DFT results

famatinite (Cu3SbS4), Zn substituting for Cu (ZnCu) (site 2 of 2), 8.33% Zn
functional: DFT (PBE)
density of states within about 0.4 eV of the Fermi level: 0.384 states/eV per atom

AlTaO4 (aluminium tantalate) in No. 109
functional: MACE-MPA-0 (machine-learned potential)
volume: 10.6 Å³/atom
experiment: AlTaO4 (C2/m): volume 11.73 Å³/atom (diffraction)

AgCrS2 (silver chromium disulfide) in No. 160, (11-20) face, 6.9 Å film
functional: DFT-LDA
ionization energy: 4.91 eV

GaAl2As3 in No. 44
functional: DFT (PBEsol)
volume: 23.0 Å³/atom

CuPt-ordered InGaAs2 in R3m, (11-20) surface, 6.3 Å film
functional: PBEsol+D3
electron affinity: 4.62 eV

Ga3PAsSb in No. 8, (010) face, 6.2 Å film
functional: PBE0@PBE
ionization energy: 5.69 eV

Sn3MgO4, 2D form
functional: HSE06@PBE
remark: doubtful
ionization energy: 5.40 eV

MoSi2-type Ti2Zn, neutral missing Zn atom (VZn), 27-atom cell, Zn-rich
functional: DFT-LDA
remark: doubtful: it includes the strain energy of another functional's geometry
defect formation energy: 2.06 eV

SnGeSb4Te8 in No. 8
functional: PBE+D3(BJ)
volume: 31.0 Å³/atom

ZrPtGe2 in No. 31, neutral interstitial Zr (Zr_i), 32-atom cell
functional: DFT (PBE)
density of states within about 0.4 eV of the Fermi level: 0.422 states/eV per atom

ZnIn2 in No. 140
functional: DFT (PBEsol)
density of states within about 0.2 eV of the Fermi level: 0.396 states/eV per atom

CoCu in P-6m2
functional: PW91
remark: doubtful: it includes the strain energy of another functional's geometry
energy of formation: 0.17 eV/atom

HfZr5Au2Ag in No. 42
functional: DFT (PBEsol)
density of states within about 0.2 eV of the Fermi level: 0.583 states/eV per atom

Si3Ge2Sn in No. 156, (11-20) face, 8.1 Å film, hydrogen-capped
functional: HSE03
calculated band gap: 1.62 eV

Bi2S3 (bismuth trisulfide) in No. 166, 2D form, 1 layer
functional: PET-OMAD-S+D3(BJ) (machine-learned potential)
cleavage energy: 0.56 J/m2

GeSb2STe3 in R3m, sheet, 2 layers
functional: LAK
calculated smallest direct gap: 0.147 eV

Cu (copper)
functional: EAM (force field)
bulk modulus: 139 GPa
experiment: bulk modulus 137 GPa (fcc, 298 K)

La2Pd2Cd in P4/mbm
functional: revPBE
density of states within about 0.4 eV of the Fermi level: 0.643 states/eV per atom

CdZnAl2Ga2O8 in No. 44
functional: MACE-MPA-0 (machine-learned potential)
shear modulus (Hill average): 68.17 GPa
Young's modulus (Hill average): 179.7 GPa
highest zone-centre vibration of the computed cell: 737.0 cm⁻¹
energy of mixing from CdZnGa4O8 and CdZnAl4O8 in the F-43m structure: 6.257 meV/atom
Poisson's ratio (Hill average): 0.318
longitudinal speed of sound in a polycrystal: 6.833 km/s

YSc2In2N5 in No. 160, neutral Y antisite on the In site (YIn) (site 1 of 2), 30-atom cell, from the pure elements
functional: r2SCAN meta-GGA
defect formation energy: -3.92 eV

ThCr2Si2-type BaRu2As2, (101) face, 7.9 Å film
functional: DFT (PBE)
mean distance to the nearest neighbour: 2.621 Å
distance between the film's outermost nuclei: 6.751 Å
shortest distance between two atoms: 2.395 Å

Li4NH (lithium nitride hydride), (001) surface slab, about 10 Å thick, with Cu for the outermost Li
functional: DFT (PBEsol)
ionization energy: 4.62 eV

LaLuZr2O7 in No. 74
functional: DFT (PBEsol)
bulk modulus: 173 GPa

L10 CoPt, (110) face, 9.5 Å film
functional: DFT (PBE)
density of states within about 0.2 eV of the Fermi level: 1.390 states/eV per atom
spin polarisation near the Fermi level: -69.22 %
largest spin moment on one atom: 2.087 μB

InGaS3 in P1, Pb substituting for In (4-fold site), 1 in 6
functional: r2SCAN meta-GGA
largest spin moment on one atom: 0.236 μB

TiSnS4 in No. 10
functional: PET-MAD-S 1.6 (machine-learned potential)
remark: doubtful: it includes the strain energy of another functional's geometry
energy of formation: -0.98 eV/atom

MoCoSi in No. 216, neutral Si antisite on the Mo site (SiMo), 24-atom cell, from the pure elements
functional: MACE-MPA-0 (machine-learned potential)
defect formation energy: -0.12 eV

Ta3Ti in No. 225, (110) face, 9.3 Å film
functional: r2SCAN meta-GGA
calculated band gap: 0.00 eV

Mg2SnGeO6 in No. 146, neutral missing Sn atom (VSn), 40-atom cell, from the pure elements
functional: PET-OMat-S (machine-learned potential)
defect formation energy: 9.33 eV

N-phase sodium niobium oxide, Li substituting for Na (LiNa), 1 in 8
functional: DFT (PBE)
remark: doubtful: it includes the strain energy of another functional's geometry
substitution energy: -0.09 eV

HfWO4 in No. 65, (010) face, 7.0 Å film
functional: r2SCAN meta-GGA
work function: 3.70 eV

PdCoSi4 in No. 123, Cu substituting for Pd (CuPd), 1 in 4
functional: DFT (PBE)
density of states within about 0.4 eV of the Fermi level: 0.242 states/eV per atom